Calculated properties

* BiSbS<sub>3</sub> in Pnma, No. 62: HSE06+D3 calculated minimum vertical gap between the valence and conduction bands 1.62 eV, ρ<sub>calc</sub> 6.09 g/cc, ΔE vs. competing phases 2 meV atom⁻¹
* BaYTa<sub>2</sub>N<sub>5</sub> in P4/mmm, No. 123: HSEsol ρ<sub>calc</sub> 8.92 g/cc, ΔE vs. competing phases -8 meV atom⁻¹
* Nb3TeIBr3Cl3 in P3m1: r2SCAN+rVV10 calculated VBM–CBM gap 0.85 eV
* half-Heusler MgAgAs: r²SCAN net magnetic moment μ 0.00 μ_B/atom
* Bi3Al5O12 in Ia-3d: r²SCAN a-axis lattice thermal conductivity at 300 K (r2SCAN, phonon BTE) 2.19 W/mK, b-axis lattice thermal conductivity at 300 K from the Boltzmann transport equation with r2SCAN 2.19 W/mK, κ<sub>L</sub> along c at 300 K (r2SCAN-BTE) 2.19 W/mK, r2SCAN BTE mean free path Λ<sub>50</sub> at 50% thermal conductivity accumulation at 300 K 12.7 nm, lattice contribution to the thermal conductivity at 300 K (directional average, single isotope per element, r2SCAN + BTE) 2.20 W/mK, 4ph scattering rate Γ<sub>4ph</sub> normalised by the total rate for heat-carrying modes at 300 K (BTE with r2SCAN force constants) 20.3 %
* Ir<sub>3</sub>Ge(101) in I4/mcm, No. 140: r²SCAN work function Φ 4.98 eV
* GdFeO3-type BaZrS<sub>3</sub>: Boltzmann equation in r2SCAN+rVV10 off-diagonal share of the lattice thermal conductivity at 300 K from r2SCAN Boltzmann transport 22.00 %, r2SCAN Boltzmann-transport lattice thermal conductivity anisotropy (highest/lowest direction) at 300 K 1.15, smallest eigenvalue of the κ<sub>L</sub> tensor at 300 K (r2SCAN-BTE) 1.84 W/mK, r2SCAN BTE mode-averaged phonon linewidth normalized by frequency at 300 K 4.40 %, κ<sub>l</sub>,avg (300 K, phonon BTE, r2SCAN) 1.97 W/mK [observed: thermal conductivity 1.55 W/(m K) (295 K, time-domain thermoreflectance)]
* stannite-type Cu<sub>2</sub>CdSiTe<sub>4</sub>, temperature: 300: r²SCAN lattice thermal conductivity along the most conductive direction at 300 K (BTE, r2SCAN) 5.28 W/mK, lattice contribution to the thermal conductivity at 300 K (directional average, single isotope per element, r2SCAN + BTE) 5.02 W/mK, 4ph scattering rate Γ<sub>4ph</sub> normalised by the total rate for heat-carrying modes at 300 K (BTE with r2SCAN force constants) 16.9 %, r2SCAN BTE mean free path Λ<sub>50</sub> at 50% thermal conductivity accumulation at 300 K 107.5 nm, a-axis lattice thermal conductivity at 300 K (r2SCAN, phonon BTE) 5.28 W/mK, b-axis lattice thermal conductivity at 300 K from the Boltzmann transport equation with r2SCAN 5.28 W/mK
* Mn<sub>3</sub>Ni<sub>2</sub>Zn(10-10) in P-3m1, No. 164: r²SCAN work function Φ 3.89 eV
* WP in I41md, spin-orbit: if heavy: Ziman's formula (on r2SCAN's electron-phonon coupling, with PBEsol's spin-orbit correction) relative increase in electron-phonon resistivity with temperature at 300 K in r²SCAN (spin-orbit correction included, if any) 0.381 % per K
* Cu2MgSiTe4 in I-42m, temperature: 600, bands: hse06, carriers: electrons, doping: 19: r2SCAN's bands fitted to HSE06's (with spin-orbit coupling) energy gap E<sub>g</sub> of the band structure used, at the HSE06+SOC level 1.37 eV
* Ti<sub>4</sub>CP<sub>3</sub> in P6<sub>3</sub>/mmc, No. 194: PBEsol ΔH<sub>f</sub> -1.12 eV/atom
* RhIrSe<sub>3</sub> in R-3, No. 148, wavelength: 980, thickness: 1500, diameter: 20, bias: 2, gap: HSE06, bands: hse06, electron mobility: 90, hole mobility: 480: HSE06, with r2SCAN's spin-orbit correction (remark: with an input set by hand) calculated band gap energy E<sub>g</sub> of the photodiode material 0.62 eV
* K<sub>6</sub>MgBr<sub>8</sub> in Fm-3m, No. 225, temperature: 300: Boltzmann equation in the hybrid HSE06 HSE06-BTE average phonon linewidth normalized by frequency at 300 K 6.86 %
* Pt<sub>3</sub>AsTe(0001) in R-3m, No. 166: r2SCAN+D4 work function Φ 4.55 eV
* In<sub>3</sub>S<sub>4</sub> in R-3m, No. 166: r²SCAN volume 23.0 Å³/atom [observed: In3S4 (Fd-3m): volume 22.02 Å³/atom (diffraction)]